Q: What does PET-OMAD-S (machine-learned potential) give for tetragonal Ga₂SnBi₂ in I4/mmm, No. 139?
A: The atomic volume is 25.6 Å³ per atom.

Q: What does BEEF-vdW give for tetragonal USbSe in P4/nmm, No. 129?
A: The magnetic moment per atom is 0.90 Bohr magnetons per atom.
Experiment gives it a saturation moment per atom of 0.56 μB (5 K, spontaneous moment from easy-axis magnetisation).

Q: What does HSE06+D3(BJ) give for monoclinic NbSeS in C2/m, No. 12?
A: The ΔEf is -1.07 eV/atom.

Q: What does r²SCAN give for Zr2Ta2FeCo in P422 (2 + 2 superlattice)?
A: The density ρ is 10.87 g/cm3, the nearest-neighbor distance averaged over all atoms is 2.607 Å, the a-axis length is 6.139 Å, the cell length c is 10.69 Å, the Ta–neighbour distance averaged over the 15 closest atoms is 3.022 Å and the Zr–neighbour distance averaged over the 15 closest atoms is 3.111 Å.

Q: What does PBEsol give for hexagonal YNi₂Sb in P6₃/mmc, No. 194?
A: The ΔEf is -0.63 eV/atom.

Task: estimate the PBEsol result for orthorhombic TaCoPtAl in Pmma, No. 51 (remark: doubtful: the average over energy may be far from the value at the Fermi level itself, and can even change the other way).
Answer: DOS near EF (about ±0.4 eV) 0.768 states/eV per atom

Q: What does r²SCAN give for tetragonal MnPtNi₆ in P4/mmm, No. 123 (1 + 1 superlattice)?
A: The magnetic moment per atom is 1.07 Bohr magnetons per atom.

Task: estimate the PBEsol result for tetragonal TaNbWAl in P4/mmm, No. 123 (2 + 2 superlattice).
Answer: calculated E_gap 0.00 eV